[MACE-MPA-0+D3(BJ) (machine-learned potential)] W3MoSe8 [Pmm2]: volume = 20.7 Å3/atom
[PET-OMat-S (machine-learned potential)] VNbO4 [P-4m2]: volume = 10.5 Å3/atom
[DFT-PBE] Ti2V2Pt4Al7 [I4/mmm]: volume = 16.0 Å3/atom
[PET-MAD-S 1.6 (machine-learned potential)] Ir2PtPdSi4 [Pm], biaxial ε_∥ = +1.6%, (001) plane: volume = 14.9 Å3/atom
[SevenNet-0 (machine-learned potential)] Li2Ag4O3 [P-3m1], pressurized to 2 GPa: volume = 13.4 Å3/atom
[DFT-PBE] Ni2GeSi [Pmn21], ε_[100] = -1%, uniaxial: volume = 13.0 Å3/atom
[revTPSS] fluorite-type MgF2 [Fm-3m]: volume = 10.0 Å3/atom [experiment: MgF2 (P42/mnm): volume 10.88 Å³/atom (diffraction)]
[PET-OMAD-S (machine-learned potential)] W2MoO9 [Cmmm], ε_[010] = +2.4%, uniaxial: volume = 15.3 Å3/atom
[SevenNet-l3i5+D3(BJ) (machine-learned potential)] Se [P3121], biaxial ε_∥ = -2.4%, (0001) plane: volume = 24.6 Å3/atom [experiment: unstrained Se (P3121): volume 27.26 Å³/atom (diffraction)]
[PET-OMat-S (machine-learned potential)] TaNbP2 [Pmm2], ε_[100] = +0.5%, uniaxial: volume = 16.1 Å3/atom
[DFT-PBE] Fe5Co4Pd [P4/mmm], +1% biaxial strain in the (001) plane: volume = 12.0 Å3/atom
[DFT-PBEsol] rutile PbO2: volume = 14.2 Å3/atom [experiment: volume 13.87 Å³/atom (diffraction)]
[PET-OMat-S (machine-learned potential)] SnSi7Ge8 [Pm], biaxial ε_∥ = -2%, (100) plane: volume = 22.2 Å3/atom
[EAM (force field)] Fe2Co3Ni3 [Fmmm], -1.5% uniaxial strain along [010]: volume = 11.2 Å3/atom
[DFT-PBE] NdCr2BAs [Cmcm]: volume = 15.6 Å3/atom
[DFT (LDA)] Ti6AlSiC4 [P-6m2]: volume = 11.8 Å3/atom